Calculated properties

| Formula | Space group | Method | Remark | Computed energy gap [eV] | experiment |
|---|---|---|---|---|---|
| DyCuS2 | R-3m, no. 166 | HSE06 | 4f levels left out | 2.89 | - |
| Tl2CaZnF6 | Fm-3m, no. 225 | HSE06 | - | 5.52 | - |
| RbInW2O8 | P-3m1, no. 164 | HSE06 | - | 6.33 | - |
| CsGaSI2 | P-1, no. 2 | HSE06 | - | 3.98 | - |
| MoP2 | C2/m, no. 12 | r2SCAN | - | 0.00 | MoP2 (orthorhombic Cmc21): band gap 0 eV (metallic, no gap) |
| Th3IrPt2Ga3 | P-62m, no. 189 | r2SCAN | - | 0.00 | - |
| Cs6OS2 | I4/m, no. 87 | r²SCAN+rVV10 | - | 2.55 | - |
| ZnAl2 | Pnma, no. 62 | r2SCAN | - | 0.00 | - |
| AgBiSe2 | I41/amd, no. 141 | r²SCAN+rVV10 | - | 0.07 | AgBiSe2 (P-3m1): band gap 0.6 eV (at an unstated temperature) |
| K2LiGaF6 | Fm-3m, no. 225 | HSE06 | - | 9.03 | - |
| LiCa2NF2 | Immm, no. 71 | r2SCAN | - | 2.27 | - |
| HoZnSbO | P4/nmm | r2SCAN | 4f levels left out | 0.42 | - |